Calculated properties

PbHfO3 (space group R3m); DFT-HSE06; computed Eg^dir 4.181 eV; vs experimental value: PbHfO3 (perovskite, Pbam): band gap = 3.4 eV (optical measurement)
NaH3N3C3O3Cl (space group R3m), -0.75% biaxial strain in the (0001) plane; DFT-PBEsol; computed Eg^dir 4.896 eV
Sb₂S₂Se (space group R-3m), at a pressure of 4.5 GPa; HSE06+D3(BJ); computed Eg^dir 0.283 eV; vs experimental value: Sb2S2Se (alloy, Pnma): band gap = 1.42 eV (film, optical transmission)
ZnHgCd₂S₄ (space group R3m), uniaxially strained by +3% along [1-100]; DFT-PBEsol; computed Eg^dir 0.455 eV
Al₅Ga₂P₄Sb₃ (space group R3m); PBE0+SOC; computed Eg^dir 0.978 eV
elpasolite YLiCs₂Cl₆ (space group Fm-3m); GW (G0W0@PBE); computed Eg^dir 7.740 eV; vs experimental value: band gap = 7.5 eV (estimate from optical spectroscopy)
ZnSiSb₂ (space group I-42d), +0.5% (100) biaxial strain; DFT-PBEsol; computed Eg^dir 0.554 eV
Ta₂Sr₂O₇ (space group Cmcm), [100], [001] shear strain component = +1.12%; DFT-r2SCAN; computed Eg^dir 3.473 eV; vs experimental value: unstrained Ta2Sr2O7 (Cmcm): band gap = 4.6 eV (powder)
BaSnF6 (space group Cmme); N12-SX; computed Eg^dir 7.004 eV
Ag2HgGeSe4 (space group I-42m); HSE12; computed Eg^dir 0.852 eV; directionally averaged hole effective mass (harmonic mean) 0.219 m0
WBaF₆ (space group R-3m); DFT-r2SCAN (remark: doubtful: a missing or small moment may come from starting with too little spin, or none); computed Eg^dir 0.256 eV
Zn₂MgSeTe₂ (space group P3m1); MS-PBEl; computed Eg^dir 0.846 eV